DFT-r2SCAN predicts that Y$_{10}$AuP$_5$S$_4$ (P4/mmm, tetragonal) has a bulk modulus B$_0$ of 92 GPa.

r2SCAN+rVV10 predicts that indium monosulfide (P6$_3$mc, hexagonal) has a bulk modulus B$_0$ of 31 GPa.

DFT-r2SCAN predicts that BaSr$_2$Ta$_2$Si$_2$N$_8$ (Pca2$_1$, orthorhombic) has a bulk modulus B$_0$ of 93 GPa.

DFT-r2SCAN gives Cu$_4$Zn$_3$Ga (Im$\bar{3}$m, cubic) a bulk modulus B$_0$ of 136 GPa.

r2SCAN+rVV10 predicts that RbKPt (Pnma, orthorhombic) has a bulk modulus B$_0$ of 19 GPa.

r2SCAN+U gives Cr$_3$TiO$_6$ (P1, triclinic) a bulk modulus B$_0$ of 223 GPa.

DFT-r2SCAN predicts that Ac3Au3Sb4 (I-43d) has a bulk modulus B$_0$ of 72 GPa.

DFT-PBEsol predicts that zirconium sesquioxide (Pmc2$_1$, orthorhombic) has a bulk modulus B$_0$ of 240 GPa.

DFT-PBEsol predicts that La$_2$Cu$_3$Si$_5$ (P4mm, tetragonal) has a bulk modulus B$_0$ of 111 GPa.

DFT-r2SCAN predicts that CaLaNd$_2$Te$_4$ (P4/mmm, tetragonal) has a bulk modulus B$_0$ of 56 GPa.

DFT-PBEsol predicts that Ca$_4$HoAl$_{15}$ (R$\bar{3}$m, rhombohedral) has a bulk modulus B$_0$ of 66 GPa.

DFT-r2SCAN predicts that Sr$_2$AgSc$_2$Ge$_2$VO$_{12}$ (Ibca, orthorhombic) has a bulk modulus B$_0$ of 118 GPa.

DFT-r2SCAN gives Hf$_3$Ru$_3$SiAs$_2$ (P$\bar{6}$2m, hexagonal) a bulk modulus B$_0$ of 213 GPa.

r2SCAN+U predicts that Ag$_2$CoFeO$_4$ (R$\bar{3}$m, rhombohedral) has a bulk modulus B$_0$ of 166 GPa.

DFT-r2SCAN gives YTcRu (Imma, orthorhombic) a bulk modulus B$_0$ of 175 GPa.

DFT-r2SCAN predicts that Chevrel-phase ThMo$_6$S$_8$ has a bulk modulus B$_0$ of 107 GPa.

DFT-r2SCAN predicts that chalcopyrite MgSnP$_2$ has a bulk modulus B$_0$ of 63 GPa.

r2SCAN+U predicts that Rh$_2$MoO$_6$ (P4$_2$/mnm, tetragonal) has a bulk modulus B$_0$ of 261 GPa.

DFT-PBEsol predicts that Lu$_2$SnN (P6$_3$/mmc, hexagonal) has a bulk modulus B$_0$ of 112 GPa.

r2SCAN+rVV10 gives AlGeSe (R$\bar{3}$m, rhombohedral) a bulk modulus B$_0$ of 38 GPa.

r2SCAN+rVV10 gives TlSn2Br5 (Pna21) a bulk modulus B$_0$ of 17 GPa.

DFT-r2SCAN gives Ba$_2$ZrTeO$_6$ (Fm$\bar{3}$m, cubic) a bulk modulus B$_0$ of 147 GPa.

As measured, CuAl2 (I4/mcm) has a bulk modulus of 117 GPa (powder, equation of state fit). DFT-r2SCAN predicts that fluorite-type copper dialuminide (Fm$\bar{3}$m, cubic) has a bulk modulus B$_0$ of 108 GPa.

DFT-r2SCAN gives MgTi$_2$N$_3$ (C2/m, monoclinic) a bulk modulus B$_0$ of 247 GPa.